Hf2N2S [Immm, no. 71], (011) surface by r2SCAN+rVV10 → E_vac − E_VBM 5.8 eV
crystal of CuInSe2 grown at anion share 1, copper share 0.76 and a temperature of 600 °C, with lithium doping of 10^18 per cm³ by VASP (PBEsol) → base-10 logarithm of the hole concentration per cm³ 20.88, acceptor depth 0.0386 eV, log10 of the number of compensating elementary charges per cm³ 19.94, chemical-potential supersaturation -0.676 eV
Zn2GaSe3Br [P1, no. 1] by r2SCAN with spin-orbit coupling → r2SCAN spin splitting at the valence band maximum 2 meV, Rashba parameter at the VBM (r2SCAN) 0.15 eV Å, fraction of the valence-band-edge spin texture along a single axis (r2SCAN) 100 %, overall single-axis fraction of the VBM spin texture (r2SCAN) 99 %, r²SCAN spin-splitting energy ΔE at the CBM 0.000 meV
MgO: MgO with 1 C, 2 O, 1 Ti and 1 H added, and 1 Mg removed, in charge state +1, structure dd87c3 by our DFT code (PBEsol) → relative energy (starting structure = 0) -0.29 eV
Lu3InTe5 [P21/m, no. 11], (001) surface, terminated at a different atomic plane by r2SCAN+rVV10 (remark: may be polar) → surface energy 0.7 J m⁻²
NaYO2 [C2/m, no. 12] by r²SCAN → E_form -3.1 eV atom⁻¹
CsNiAs [Pnma] by r²SCAN (remark: the magnetic order is undecided) → maximum magnetic moment on an individual atom 0.41 Bohr magnetons, μ_0M_s 0.00 T, absolute value of the spin polarization at E_F 0.0 %, lowest energy among non-FM spin configurations, referenced to FM -1 meV per magnetic atom
Ni6InSb [P-6m2] by r²SCAN → cell volume per atom 13 A^3/atom
Ba2Pd2Sn [C2/c, no. 15] by r²SCAN → E_form -0.7 eV atom⁻¹
{Ca8Tb4}[Hf8](Al12)O48:Ce by VASP (PBE) → a_host 12.548 Å, emission energy 2.815 eV, vibrational linewidth at 300 K 209 meV
RbLaPt4 [F-43m, no. 216] by r2SCAN+rVV10 → E_form -0.7 eV atom⁻¹
GdNiZn [P-62m, no. 189] by r²SCAN → E_form -0.4 eV atom⁻¹
Ba2CoMnO6 [C2/m, no. 12] by r2SCAN+U → net magnetization 0.0 μB/atom
GaInSb2 at a strain of +1.1% by GGA-PBEsol → energy relative to the phase-separated binaries 15.6 meV per atom
Nd2RhSn6 [I4mm, no. 107] by r²SCAN → cell volume per atom 26 A^3/atom
Si: the Si(001) surface with 1 B, 2 Cl and 1 H added, structure 7cc169 by our DFT code (PBEsol) → relative energy (starting structure = 0) -0.74 eV
TlSbF6 [R-3, no. 148] by r²SCAN → m_e* 1.22 mₑ
Lu3In5 [Cmcm, no. 63] by GGA-PBE → theoretical density 9.11 g cm⁻³, E_hull (compound itself excluded from the hull) 11 meV per atom, E_coh 3.37 eV atom⁻¹, Fermi-level density of states 0.47 per eV per atom
ZnInIO6 [P42nm, no. 102] by HSE06 → theoretical minimum direct energy gap 2.45 eV
LaRu2Si2 [I4/mmm, no. 139], (001) surface, terminated at a different atomic plane by r²SCAN → surface energy 1.5 J m⁻²
V_O3 (threefold site) adjacent to Ti and Sc in HfO2 with Δμ(O) = −1.6 eV by VASP (HSE06 single points, Freysoldt) → thermodynamic trap depth for the first electron 2.17 eV, U value of the defect 0.639 eV, binding energy 1.44 eV
Li3N [P6/mmm, no. 191] by r²SCAN → E_form -0.4 eV atom⁻¹ [measured: formation enthalpy = -164.6 kJ/mol (298 K)]
B1 BaS, gap: HSE06, wavelength: 589, thickness: 500 by an independent-particle absorption spectrum (r2SCAN, shifted to HSE06's gap) → V-number 14.4
Heusler ScPt2In by r²SCAN → net magnetization 0.0 μB/atom
BaZnSi [P63/mmc, no. 194], (10-12) surface by GGA-PBE → E_vac − E_F 3.0 eV
CaSbO2I [Cmcm, no. 63], start: r²SCAN by G₀W₀@r2SCAN → lowest direct QP gap from one-shot GW starting from r2SCAN 4.73 eV, G₀W₀/r²SCAN gap difference E_g(direct) − E_g(fundamental) 0.43 eV
KNO2 [P21/c, no. 14] by r²SCAN → cell volume per atom 18 A^3/atom [measured: KNO2 (Cm): volume = 18.41 Å³/atom (diffraction)]
Li2EuSiS4 [I-42m, no. 121] by r²SCAN (remark: the magnetic order is undecided) → maximum magnetic moment on an individual atom 6.88 Bohr magnetons, μ_0M_s 0.51 T, lowest energy among non-FM spin configurations, referenced to FM 0.0 meV per magnetic atom
Ni3OsIr2Pt2 [P4/mmm, no. 123], (104) surface by RPBE → N adsorption energy (RPBE) -0.46 eV, O adsorption energy (RPBE) 0.36 eV, difference in energy of adsorption (N minus O) at the GGA-RPBE level -0.82 eV
GdSBr [Pmmn, no. 59] by r2SCAN+rVV10 → net magnetization 0.0 μB/atom
CuTaS3 [Pnma, no. 62], substitutional P on the S site (PS) by the study of a defect (r2SCAN, against HSE06's band edges) → defect formation energy E_f (E_F at midgap, most favorable chemical potentials) 1.59 eV
Zr3AuO [P4/mmm, no. 123] by r²SCAN → cell volume per atom 17 A^3/atom